Simulation summary

BiSbTe3 in P3m1, under 1 GPa pressure by MACE-MPA-0+D3(BJ) (machine-learned potential) → volume 31.9 Å³/atom
diamond (C), uniaxial [001] strain of +4.5% by r²SCAN → volume 5.9 Å³/atom; vs experiment: unstrained C (Fd-3m): volume 5.67 Å³/atom (293 K, diffraction)
CdHgSe2 in P-4m2, biaxial ε∥ = -1%, (001) plane by r²SCAN → volume 29.2 Å³/atom
SbRuO3 in P4mm by rSCAN → volume 12.6 Å³/atom
Li2Ni3AlO6 in C2 by PBE+U → volume 8.8 Å³/atom
Ga4Al2P5As in Pmm2, under 2 GPa pressure by GFN1-xTB (tight binding) → volume 21.6 Å³/atom
GaY3N4 in Pm by PET-OMAD-S (machine-learned potential) → volume 15.6 Å³/atom
Ta2SSe3 in Pm by PBE+D3(BJ) → volume 20.6 Å³/atom
V6Pd7Ga16 in Fm-3m by PBE → volume 15.9 Å³/atom
pyrite PdSe2, under 3 GPa pressure by PBEsol → volume 18.8 Å³/atom; vs experiment: PdSe2 (Pbca) at ambient pressure: volume 21.20 Å³/atom (diffraction)
SnGe in P63mc by PBEsol → volume 28.4 Å³/atom
BaSnTi2O6 in P4/mmm by PBEsol → volume 12.3 Å³/atom
CaSnO3 in Amm2 by rigid-ion Morse (force field) → volume 13.0 Å³/atom; vs experiment: CaSnO3 (Pm-3m): volume 10.97 Å³/atom (diffraction)
rock-salt AgBr in Fm-3m, -0.5% biaxial strain in the (111) plane by PBEsol → volume 22.8 Å³/atom; vs experiment: unstrained AgBr (Fm-3m): volume 24.04 Å³/atom (diffraction)
tetragonal K2SnBr6 by r²SCAN → volume 33.3 Å³/atom
h-BN in P63/mmc, -1.5% uniaxial strain along [1-100] by LDA → volume 8.5 Å³/atom; vs experiment: unstrained BN (P63/mmc): volume 9.04 Å³/atom (diffraction)
CdZn4S5 in R3m by PET-OMAD-S (machine-learned potential) → volume 20.3 Å³/atom
TiV in I41/amd by PBEsol → volume 14.6 Å³/atom
Al2S3 in C2/m by CHGNet 0.3.0+D3(BJ) (machine-learned potential) → volume 18.3 Å³/atom
BiCu3S3 in R-3, biaxial ε∥ = +0.8%, (0001) plane by PET-OMAD-S+D3(BJ) (machine-learned potential) → volume 17.3 Å³/atom; vs experiment: unstrained BiCu3S3 (P212121): volume 19.26 Å³/atom (diffraction)
TiNbN2 in P-6m2, at 4 GPa by PET-OMAD-S (machine-learned potential) → volume 9.7 Å³/atom
cubic perovskite SrSnO3, under 12 GPa pressure by PBE → volume 12.9 Å³/atom; vs experiment: SrSnO3 (Pnma) at ambient pressure: volume 13.07 Å³/atom (diffraction)
TiNb3CN3 in P4/mmm, biaxial ε∥ = -2%, (001) plane by PBEsol → volume 10.0 Å³/atom
InGa4AlN6 in Cm, +1% uniaxial strain along [100] by MACE-MPA-0 (machine-learned potential) → volume 12.2 Å³/atom